[DFT-PBEsol] ordered K0.5Li0.5CuSe (space group C2/m): average volume per atom = 18.9 A^3/atom
[PET-OMat-S (machine-learned potential)] LiBa2NS (space group P4/mmm): bulk modulus B = 44 GPa
[MACE-MPA-0 (machine-learned potential)] TiSi3C4 (space group Cm): lowest zone-center optical phonon frequency (negative if imaginary) = 137.9 1/cm
[DFT-PBEsol] ZnIn4N4S (space group R3m), +2% biaxial strain in the (0001) plane, other dimensions held: E_strain = 11.34 meV per atom, direction-averaged in-plane stress σip (positive for tension) = 5.380 GPa
[DFT (r2SCAN)] LiRh2Al (space group Fm-3m): theoretical VBM–CBM gap = 0.00 eV
[revTPSS] SnCuGe (space group F-43m): formation energy from the elements = 0.05 eV per atom
[PBEsol on HSE06 bands with spin–orbit coupling] RbNaZn2P2 (space group P-3m1): electron mobility (directional average, 300 K) = 348.9 cm²/(V s), μe,ab (300 K) = 396.6 cm²/(V s), c-axis component of the electron mobility tensor at 300 K = 253.4 cm²/(V s), μp at 300 K (isotropic average) = 56.69 cm²/(V s), in-plane (ab) hole mobility at 300 K = 82.74 cm²/(V s), c-axis hole mobility at 300 K = 4.579 cm²/(V s)
[WC] BaFe2O6 (space group P-31m) (remark: not the ground state): theoretical VBM–CBM gap = 0.00 eV
[hybrid DFT (HSE06)] PbZrO3 (space group P21/m), at 8 GPa: theoretical Eg (direct) = 4.004 eV
[EAM (force field)] ZrGa2-type TiAl2: average volume per atom = 17.1 A^3/atom [measured: volume = 16.09 Å³/atom (diffraction)]
[DFT (r2SCAN)] BaIrRh (space group Imma): theoretical VBM–CBM gap = 0.00 eV
[hybrid DFT (HSE06)] TaV2Ru3Co3Pt3 (space group P-1): average volume per atom = 13.1 A^3/atom
[DFT (r2SCAN)] CsRb2TlCl4 (space group I4/mmm): theoretical VBM–CBM gap = 4.30 eV
[DFT-PBEsol] Rb2AgCuTe2 (space group P-6m2): second-order elastic constant C13 = 11.21 GPa, second-order elastic constant C33 = 32.22 GPa, second-order elastic constant C44 = 12.62 GPa, ν (Hill average) = 0.259, polycrystalline longitudinal elastic wave velocity vl = 3.159 km s⁻¹, transverse elastic wave velocity in the polycrystal = 1.802 km s⁻¹
[BEEF-vdW] GePb10C (space group P3m1): average volume per atom = 39.3 A^3/atom
[PET-OMAD-S (machine-learned potential)] silver aluminum diselenide (space group P-4m2): κl,avg (300 K) = 1.784 W m⁻¹ K⁻¹, basal-plane (⊥ c) lattice thermal conductivity at T = 300 K = 2.040 W m⁻¹ K⁻¹, c-axis phonon thermal conductivity κph at T = 300 K = 1.273 W m⁻¹ K⁻¹, mean κ_lat of the monoisotopic crystal at T = 300 K = 1.794 W m⁻¹ K⁻¹